GGA-PBEsol gives AlB2-type yttrium diboride [P6/mmm] (-0.75% biaxial strain in the (10-10) plane) a lattice parameter c of 3.792 angstrom, a density of 5.236 g/cm^3, a mean nearest-neighbour distance of 2.143 angstrom, a shortest B–neighbor distance in the first coordination shell of 1.878 angstrom, a longest center-to-vertex distance in the B coordination polyhedron of 1.902 angstrom and a perpendicular strain ε_⊥ along the (10-10) normal of 0.275 %. Experimentally, unstrained YB2 (AlB2 type, P6/mmm) has a = 3.29, c = 3.835 Å and a density of 5.05 g/cm³ (calculated from lattice parameters). GGA-PBEsol predicts that zinc silicon nitride [R-3m] (-2% biaxial strain in the (11-20) plane) has a lattice parameter c of 14.58 angstrom, a density of 6.096 g/cm^3, a mean nearest-neighbour distance of 1.944 angstrom, a shortest N–neighbor distance in the first coordination shell of 1.875 angstrom, a longest center-to-vertex distance in the N coordination polyhedron of 1.916 angstrom and a perpendicular strain ε_⊥ along the (11-20) normal of 0.978 %. GGA-PBEsol gives Cd4SeTe3 [P-4m2] (remark: doubtful) a lattice parameter c of 12.73 angstrom. GGA-PBEsol gives wurtzite boron nitride (-3.6% biaxial strain in the (10-10) plane) a lattice parameter c of 4.053 angstrom, a density of 3.738 g/cm^3, a mean nearest-neighbour distance of 1.521 angstrom, a shortest B–neighbor distance in the first coordination shell of 1.521 angstrom, a longest center-to-vertex distance in the B coordination polyhedron of 1.553 angstrom and a perpendicular strain ε_⊥ along the (10-10) normal of 0.825 %. When unstrained BN (w-BN, P63mc) is measured, a = 2.55, c = 4.213 Å (298 K, X-ray structural analysis). When unstrained BN (w-BN, wurtzite-like, P63mc) is measured, the density is 3.49 g/cm³. GGA-PBEsol predicts that delafossite copper indium oxide (remark: doubtful) has a lattice parameter c of 17.31 angstrom. Measurements on CuInO2 (R-3m) find a = 3.29, c = 17.39 Å (3-layer polytype, powder). GGA-PBEsol gives rhombohedral gallium(III) fluoride a lattice parameter c of 13.15 angstrom, a density of 4.492 g/cm^3 and a mean nearest-neighbour distance of 1.901 angstrom. In the lab, it shows a = 5.012, c = 12.99 Å (293 K, diffraction) and a density of 4.47 g/cm³ (rhombohedral). r²SCAN gives β-cristobalite silicon(IV) oxide [I-42d] (at 8 GPa) (remark: doubtful) a lattice parameter c of 7.377 angstrom. In the lab, SiO2 (β-cristobalite, I-42d) at ambient pressure shows a = 5.07, c = 7.17 Å. GGA-PBEsol gives chalcopyrite-type LiPN2 (+2% uniaxial strain along [100]) a lattice parameter c of 7.156 angstrom, a density of 2.914 g/cm^3, a mean nearest-neighbour distance of 1.759 angstrom, a shortest Li–neighbor distance in the first coordination shell of 2.104 angstrom, a longest center-to-vertex distance in the Li coordination polyhedron of 2.106 angstrom and an average strain perpendicular to the loading direction of -0.461 %. Experiment gives unstrained LiPN2 (I-42d) a = 4.575, c = 7.118 Å (quoted from Schnick and Luecke).